First-principles data

BeZnTe2 (P-4m2, tetragonal)
functional: LDA
computed band gap Eg: 1.77 eV

Sc2SiGeS6 (R3, rhombohedral)
functional: rVV10
enthalpy of formation: -1.27 eV atom⁻¹

Ga2AlBP4 (P3m1, trigonal), biaxially strained by +3% in the (10-10) plane
functional: GFN1-xTB (tight binding)
volume: 20.4 Å3/atom

Cs2CaI4 (I4/mmm, tetragonal)
functional: TASK
remark: doubtful
hole eff. mass (directional harmonic avg.): 2.235 m_e

KCsLiVTe4 (I-4)
functional: r²SCAN
crystallographic density Dx: 3.894 g/cc
average nearest-neighbor distance: 2.842 Å
unit-cell edge length a: 8.553 Å
cell parameter along the c axis: 8.631 Å
avg. NN distance at the Cs site (4 neighbors): 3.779 Å

Ti6FeRuRh4 (I4/mmm, tetragonal)
functional: GGA-PBEsol
enthalpy of formation: -0.69 eV atom⁻¹

InAl3N2As2 (Cm)
functional: r²SCAN
remark: without LO-TO splitting
top zone-centre optical mode: 520 1/cm

ZrMo2O8 (C2/c)
functional: GGA-PBEsol
volume: 12.9 Å3/atom
lab value: volume = 13.00 Å³/atom (diffraction)

rock-salt GaN (Fm-3m), -1% biaxial strain in the (111) plane
functional: MS2
volume: 9.4 Å3/atom
lab value: unstrained GaN (P63mc): volume = 11.52 Å³/atom (diffraction)

CaYZn4 (F-43m)
functional: GGA-PBEsol
isotropically averaged Drude plasma energy: 4.578 eV
direction-averaged resistivity scaling figure of merit (ρ0λ): 14.09 10⁻¹⁶ Ω m²
VRH Poisson's ratio: 0.245
speed of sound (longitudinal, polycrystalline): 4.561 km/s
S-wave velocity of the polycrystalline material: 2.649 km/s
Debye temperature from elastic constants: 330.4 K

In5Al2As4P3 (R3m, rhombohedral), [1-100]–[0001] shear strain: +6.75%
functional: PET-MAD-S 1.6 (machine-learned potential)
lowest optical-branch frequency at the BZ center (negative for an imaginary mode): 27.55 1/cm

SrMg (Pmma, orthorhombic)
functional: HSEsol
volume: 36.2 Å3/atom